Simulation summary

orthorhombic SrCaSn (space group Pnma) by r2SCAN+rVV10 -> lattice thermal conductivity κa at 300 K from r2SCAN BTE calculations 1.97 W/mK, phonon thermal conductivity along b at 300 K from r²SCAN Boltzmann transport calculations 2.42 W/mK, κph ∥ c (300 K, BTE, r2SCAN) 2.11 W/mK, MFP below which phonons contribute 50% of κ_lat at 300 K (r²SCAN, BTE) 26.2 nm, average lattice thermal conductivity κL at 300 K without isotope scattering (Boltzmann transport equation, r2SCAN) 2.20 W/mK, Γ_4ph/Γ_total of heat-carrying phonons at 300 K (r2SCAN, BTE) 11.3 %
beta-gallium nitride by r²SCAN -> lattice thermal conductivity κa at 300 K from r2SCAN BTE calculations 224.07 W/mK, phonon thermal conductivity along b at 300 K from r²SCAN Boltzmann transport calculations 224.07 W/mK, κph ∥ c (300 K, BTE, r2SCAN) 224.07 W/mK, MFP below which phonons contribute 50% of κ_lat at 300 K (r²SCAN, BTE) 290.0 nm, average lattice thermal conductivity κL at 300 K without isotope scattering (Boltzmann transport equation, r2SCAN) 322.87 W/mK, Γ_4ph/Γ_total of heat-carrying phonons at 300 K (r2SCAN, BTE) 6.0 % [experiment: GaN (P63mc): thermal conductivity 2 W/(cm K) (single crystal, 1e+18 carriers per cm³, in the basal plane, 298 K, n-type, laser flash), thermal conductivity 200 W/(m K) (along c)]
Rb2NiF6 (space group Fm-3m) by r²SCAN -> lattice thermal conductivity κa at 300 K from r2SCAN BTE calculations 1.40 W/mK, phonon thermal conductivity along b at 300 K from r²SCAN Boltzmann transport calculations 1.40 W/mK, κph ∥ c (300 K, BTE, r2SCAN) 1.40 W/mK, MFP below which phonons contribute 50% of κ_lat at 300 K (r²SCAN, BTE) 8.3 nm, average lattice thermal conductivity κL at 300 K without isotope scattering (Boltzmann transport equation, r2SCAN) 1.40 W/mK, Γ_4ph/Γ_total of heat-carrying phonons at 300 K (r2SCAN, BTE) 28.8 %
orthorhombic BaSrCaP2 (space group Cmc21) by r2SCAN+rVV10 -> lattice thermal conductivity κa at 300 K from r2SCAN BTE calculations 2.29 W/mK, phonon thermal conductivity along b at 300 K from r²SCAN Boltzmann transport calculations 1.68 W/mK, κph ∥ c (300 K, BTE, r2SCAN) 2.02 W/mK, MFP below which phonons contribute 50% of κ_lat at 300 K (r²SCAN, BTE) 38.5 nm, average lattice thermal conductivity κL at 300 K without isotope scattering (Boltzmann transport equation, r2SCAN) 2.00 W/mK, Γ_4ph/Γ_total of heat-carrying phonons at 300 K (r2SCAN, BTE) 5.5 %
LuCuO2 (space group R-3m) by r²SCAN -> lattice thermal conductivity κa at 300 K from r2SCAN BTE calculations 18.57 W/mK, phonon thermal conductivity along b at 300 K from r²SCAN Boltzmann transport calculations 18.57 W/mK, κph ∥ c (300 K, BTE, r2SCAN) 21.86 W/mK, MFP below which phonons contribute 50% of κ_lat at 300 K (r²SCAN, BTE) 163.6 nm, average lattice thermal conductivity κL at 300 K without isotope scattering (Boltzmann transport equation, r2SCAN) 19.86 W/mK, Γ_4ph/Γ_total of heat-carrying phonons at 300 K (r2SCAN, BTE) 14.0 %
Cd2SnSiAs4 (space group I-4) by r2SCAN+rVV10 -> lattice thermal conductivity κa at 300 K from r2SCAN BTE calculations 6.13 W/mK, phonon thermal conductivity along b at 300 K from r²SCAN Boltzmann transport calculations 6.13 W/mK, κph ∥ c (300 K, BTE, r2SCAN) 5.64 W/mK, MFP below which phonons contribute 50% of κ_lat at 300 K (r²SCAN, BTE) 213.1 nm, average lattice thermal conductivity κL at 300 K without isotope scattering (Boltzmann transport equation, r2SCAN) 6.04 W/mK, Γ_4ph/Γ_total of heat-carrying phonons at 300 K (r2SCAN, BTE) 15.4 %
monoclinic RbAgHfTe3 (space group P21/m) by r²SCAN -> lattice thermal conductivity κa at 300 K from r2SCAN BTE calculations 0.50 W/mK, phonon thermal conductivity along b at 300 K from r²SCAN Boltzmann transport calculations 1.44 W/mK, κph ∥ c (300 K, BTE, r2SCAN) 0.64 W/mK, MFP below which phonons contribute 50% of κ_lat at 300 K (r²SCAN, BTE) 21.7 nm, average lattice thermal conductivity κL at 300 K without isotope scattering (Boltzmann transport equation, r2SCAN) 0.94 W/mK, Γ_4ph/Γ_total of heat-carrying phonons at 300 K (r2SCAN, BTE) 11.3 %
trigonal AlSiTe3 (space group P-31m) by r2SCAN+rVV10 -> lattice thermal conductivity κa at 300 K from r2SCAN BTE calculations 6.53 W/mK, phonon thermal conductivity along b at 300 K from r²SCAN Boltzmann transport calculations 6.53 W/mK, κph ∥ c (300 K, BTE, r2SCAN) 1.14 W/mK, MFP below which phonons contribute 50% of κ_lat at 300 K (r²SCAN, BTE) 54.2 nm, average lattice thermal conductivity κL at 300 K without isotope scattering (Boltzmann transport equation, r2SCAN) 4.88 W/mK, Γ_4ph/Γ_total of heat-carrying phonons at 300 K (r2SCAN, BTE) 7.0 %
chalcopyrite BeSnP2 by r2SCAN+rVV10 -> lattice thermal conductivity κa at 300 K from r2SCAN BTE calculations 36.40 W/mK, phonon thermal conductivity along b at 300 K from r²SCAN Boltzmann transport calculations 36.40 W/mK, κph ∥ c (300 K, BTE, r2SCAN) 32.51 W/mK, MFP below which phonons contribute 50% of κ_lat at 300 K (r²SCAN, BTE) 414.0 nm, average lattice thermal conductivity κL at 300 K without isotope scattering (Boltzmann transport equation, r2SCAN) 41.40 W/mK, Γ_4ph/Γ_total of heat-carrying phonons at 300 K (r2SCAN, BTE) 6.8 %
rhombohedral CuGeAsS (space group R3m) by r²SCAN (remark: without scattering by electrons) -> lattice thermal conductivity κa at 300 K from r2SCAN BTE calculations 15.42 W/mK, phonon thermal conductivity along b at 300 K from r²SCAN Boltzmann transport calculations 15.42 W/mK, κph ∥ c (300 K, BTE, r2SCAN) 12.99 W/mK, average lattice thermal conductivity κL at 300 K without isotope scattering (Boltzmann transport equation, r2SCAN) 14.85 W/mK, r2SCAN-BTE phonon thermal conductivity at 300 K, maximised over all directions 15.42 W/mK
orthorhombic strontium metaborate (space group Pbcn) by r²SCAN -> lattice thermal conductivity κa at 300 K from r2SCAN BTE calculations 2.44 W/mK, phonon thermal conductivity along b at 300 K from r²SCAN Boltzmann transport calculations 9.36 W/mK, κph ∥ c (300 K, BTE, r2SCAN) 2.11 W/mK, MFP below which phonons contribute 50% of κ_lat at 300 K (r²SCAN, BTE) 6.7 nm, average lattice thermal conductivity κL at 300 K without isotope scattering (Boltzmann transport equation, r2SCAN) 4.89 W/mK, Γ_4ph/Γ_total of heat-carrying phonons at 300 K (r2SCAN, BTE) 23.6 %
orthorhombic Mg2CdTeSe2 (space group Cmc21) by r²SCAN -> lattice thermal conductivity κa at 300 K from r2SCAN BTE calculations 4.23 W/mK, phonon thermal conductivity along b at 300 K from r²SCAN Boltzmann transport calculations 4.71 W/mK, κph ∥ c (300 K, BTE, r2SCAN) 5.58 W/mK, MFP below which phonons contribute 50% of κ_lat at 300 K (r²SCAN, BTE) 101.5 nm, average lattice thermal conductivity κL at 300 K without isotope scattering (Boltzmann transport equation, r2SCAN) 4.97 W/mK, Γ_4ph/Γ_total of heat-carrying phonons at 300 K (r2SCAN, BTE) 15.0 %
monoclinic Sn5Se7 (space group C2/m) by r2SCAN+rVV10 (remark: without scattering by electrons) -> lattice thermal conductivity κa at 300 K from r2SCAN BTE calculations 0.66 W/mK, phonon thermal conductivity along b at 300 K from r²SCAN Boltzmann transport calculations 1.76 W/mK, κph ∥ c (300 K, BTE, r2SCAN) 0.49 W/mK, average lattice thermal conductivity κL at 300 K without isotope scattering (Boltzmann transport equation, r2SCAN) 0.98 W/mK, r2SCAN-BTE phonon thermal conductivity at 300 K, maximised over all directions 1.76 W/mK
rhombohedral CaMgS2 (space group R-3m) by r²SCAN -> lattice thermal conductivity κa at 300 K from r2SCAN BTE calculations 8.93 W/mK, phonon thermal conductivity along b at 300 K from r²SCAN Boltzmann transport calculations 8.93 W/mK, κph ∥ c (300 K, BTE, r2SCAN) 10.47 W/mK, MFP below which phonons contribute 50% of κ_lat at 300 K (r²SCAN, BTE) 15.0 nm, average lattice thermal conductivity κL at 300 K without isotope scattering (Boltzmann transport equation, r2SCAN) 9.81 W/mK, Γ_4ph/Γ_total of heat-carrying phonons at 300 K (r2SCAN, BTE) 18.3 %
orthorhombic antimony trisulfide (space group Pnma) by r2SCAN+rVV10 -> lattice thermal conductivity κa at 300 K from r2SCAN BTE calculations 0.57 W/mK, phonon thermal conductivity along b at 300 K from r²SCAN Boltzmann transport calculations 2.65 W/mK, κph ∥ c (300 K, BTE, r2SCAN) 0.87 W/mK, MFP below which phonons contribute 50% of κ_lat at 300 K (r²SCAN, BTE) 13.6 nm, average lattice thermal conductivity κL at 300 K without isotope scattering (Boltzmann transport equation, r2SCAN) 1.37 W/mK, Γ_4ph/Γ_total of heat-carrying phonons at 300 K (r2SCAN, BTE) 14.0 % [experiment: thermal conductivity 1.3 W/(m K) (300 K)]
monoclinic YCuTe2 (space group P2/m) by r²SCAN -> lattice thermal conductivity κa at 300 K from r2SCAN BTE calculations 1.34 W/mK, phonon thermal conductivity along b at 300 K from r²SCAN Boltzmann transport calculations 2.38 W/mK, κph ∥ c (300 K, BTE, r2SCAN) 1.72 W/mK, MFP below which phonons contribute 50% of κ_lat at 300 K (r²SCAN, BTE) 34.5 nm, average lattice thermal conductivity κL at 300 K without isotope scattering (Boltzmann transport equation, r2SCAN) 1.82 W/mK, Γ_4ph/Γ_total of heat-carrying phonons at 300 K (r2SCAN, BTE) 22.3 %
chalcopyrite CuBS2 by r²SCAN -> lattice thermal conductivity κa at 300 K from r2SCAN BTE calculations 10.98 W/mK, phonon thermal conductivity along b at 300 K from r²SCAN Boltzmann transport calculations 10.98 W/mK, κph ∥ c (300 K, BTE, r2SCAN) 12.83 W/mK, MFP below which phonons contribute 50% of κ_lat at 300 K (r²SCAN, BTE) 221.4 nm, average lattice thermal conductivity κL at 300 K without isotope scattering (Boltzmann transport equation, r2SCAN) 11.76 W/mK, Γ_4ph/Γ_total of heat-carrying phonons at 300 K (r2SCAN, BTE) 8.0 %
monoclinic Mg2Sn2AsP3 (space group C2) by r2SCAN+rVV10 -> lattice thermal conductivity κa at 300 K from r2SCAN BTE calculations 15.72 W/mK, phonon thermal conductivity along b at 300 K from r²SCAN Boltzmann transport calculations 12.76 W/mK, κph ∥ c (300 K, BTE, r2SCAN) 13.90 W/mK, MFP below which phonons contribute 50% of κ_lat at 300 K (r²SCAN, BTE) 214.9 nm, average lattice thermal conductivity κL at 300 K without isotope scattering (Boltzmann transport equation, r2SCAN) 14.78 W/mK, Γ_4ph/Γ_total of heat-carrying phonons at 300 K (r2SCAN, BTE) 8.0 %
tetragonal Al4GeSb2Te (space group I-42m) by r2SCAN+rVV10 -> lattice thermal conductivity κa at 300 K from r2SCAN BTE calculations 28.82 W/mK, phonon thermal conductivity along b at 300 K from r²SCAN Boltzmann transport calculations 28.82 W/mK, κph ∥ c (300 K, BTE, r2SCAN) 27.08 W/mK, MFP below which phonons contribute 50% of κ_lat at 300 K (r²SCAN, BTE) 324.4 nm, average lattice thermal conductivity κL at 300 K without isotope scattering (Boltzmann transport equation, r2SCAN) 29.42 W/mK, Γ_4ph/Γ_total of heat-carrying phonons at 300 K (r2SCAN, BTE) 11.5 %
rhombohedral ordered CdTe0.25S0.75 (space group R3m) by r2SCAN+rVV10 -> lattice thermal conductivity κa at 300 K from r2SCAN BTE calculations 4.26 W/mK, phonon thermal conductivity along b at 300 K from r²SCAN Boltzmann transport calculations 4.26 W/mK, κph ∥ c (300 K, BTE, r2SCAN) 2.70 W/mK, MFP below which phonons contribute 50% of κ_lat at 300 K (r²SCAN, BTE) 31.4 nm, average lattice thermal conductivity κL at 300 K without isotope scattering (Boltzmann transport equation, r2SCAN) 3.82 W/mK, Γ_4ph/Γ_total of heat-carrying phonons at 300 K (r2SCAN, BTE) 31.8 %
pyrophanite (manganese titanate) by r²SCAN (remark: without scattering by spins) -> lattice thermal conductivity κa at 300 K from r2SCAN BTE calculations 8.21 W/mK, phonon thermal conductivity along b at 300 K from r²SCAN Boltzmann transport calculations 8.21 W/mK, κph ∥ c (300 K, BTE, r2SCAN) 7.16 W/mK, average lattice thermal conductivity κL at 300 K without isotope scattering (Boltzmann transport equation, r2SCAN) 7.87 W/mK, r2SCAN-BTE phonon thermal conductivity at 300 K, maximised over all directions 8.21 W/mK
orthorhombic Cd3Zr2O7 (space group Cmc21) by r²SCAN -> lattice thermal conductivity κa at 300 K from r2SCAN BTE calculations 1.90 W/mK, phonon thermal conductivity along b at 300 K from r²SCAN Boltzmann transport calculations 2.12 W/mK, κph ∥ c (300 K, BTE, r2SCAN) 2.27 W/mK, MFP below which phonons contribute 50% of κ_lat at 300 K (r²SCAN, BTE) 9.4 nm, average lattice thermal conductivity κL at 300 K without isotope scattering (Boltzmann transport equation, r2SCAN) 2.10 W/mK, Γ_4ph/Γ_total of heat-carrying phonons at 300 K (r2SCAN, BTE) 28.8 %
cubic Ti3SiO8 (space group P-43m) by r²SCAN -> lattice thermal conductivity κa at 300 K from r2SCAN BTE calculations 3.75 W/mK, phonon thermal conductivity along b at 300 K from r²SCAN Boltzmann transport calculations 3.75 W/mK, κph ∥ c (300 K, BTE, r2SCAN) 3.75 W/mK, MFP below which phonons contribute 50% of κ_lat at 300 K (r²SCAN, BTE) 2.8 nm, average lattice thermal conductivity κL at 300 K without isotope scattering (Boltzmann transport equation, r2SCAN) 3.75 W/mK, Γ_4ph/Γ_total of heat-carrying phonons at 300 K (r2SCAN, BTE) 11.4 %
orthorhombic ZnInON (space group Pca21) by r²SCAN -> lattice thermal conductivity κa at 300 K from r2SCAN BTE calculations 24.69 W/mK, phonon thermal conductivity along b at 300 K from r²SCAN Boltzmann transport calculations 22.83 W/mK, κph ∥ c (300 K, BTE, r2SCAN) 27.45 W/mK, MFP below which phonons contribute 50% of κ_lat at 300 K (r²SCAN, BTE) 126.9 nm, average lattice thermal conductivity κL at 300 K without isotope scattering (Boltzmann transport equation, r2SCAN) 26.06 W/mK, Γ_4ph/Γ_total of heat-carrying phonons at 300 K (r2SCAN, BTE) 7.8 %